Calculated properties

Crystal	Space group	Case	measured	Functional	Calculated min. direct gap [eV]
β-Ga2O3	C2/m	+3% uniaxial strain along [010], other dimensions held	unstrained Ga2O3 (β, C2/m): smallest direct gap 4.9 eV (ARPES)	PBEsol	1.945
GaBP2	P3m1	-	-	GW (G0W0 from PBE)	1.793
Ga1 N8 Sc6 Y1	No. 25	-	-	HSE06	1.261
strontium hafnate (SrHfO3)	No. 160	under 20 GPa	SrHfO3 (Pnma): band gap 6.1 eV (film, spectroscopic ellipsometry)	GW (G0W0 from PBE)	5.763
γ-P3N5	Imm2	-	-	HSE06@PBE	4.784
ordered Mg0.6Cd0.4O	No. 166	-	-	PBEsol	1.734
Zr2PbSiO8	I-4m2	+0.8% uniaxial strain along [001]	-	PBE0@PBE	4.663
ordered CuGa0.5In0.5O2	No. 164	-	-	GW (G0W0 from PBE)	2.275
K2TaNbO6	P4/mmm	+1% biaxial strain in the (001) plane	-	revPBE	2.003
rock-salt RbCl	Fm-3m	-	band gap 8.2 eV (NaCl type)	PBE	5.058
LuTaO4	P-4m2	-	-	HSE06@PBE	4.947
ordered In0.5Ga0.5N	No. 8	+0.8% [100] uniaxial strain	In0.5Ga0.5N (alloy, wurtzite, P63mc): band gap 1.75 eV (film, 295 K, optical absorption)	PBE0@PBE	1.893
α-quartz silica	No. 152	(0001) in-plane biaxial strain of -3%	unstrained SiO2 (P42/mnm): optical gap 8.75 eV (single crystal, 290 K, optical absorption threshold)	HSE06	8.089
lanthanum scandate (LaScO3)	No. 167	under 4 GPa	LaScO3 (Pnma) at ambient pressure: band gap 6.0 eV (onset of optical conductivity)	GW (G0W0 from PBE)	6.147
Cl1 F1 H1 Tl1	No. 46	-	-	LDA	2.580
zinc-blende gallium nitride	-	-	band gap 3.23 eV (β, 300 K, direct)	PBE0	3.368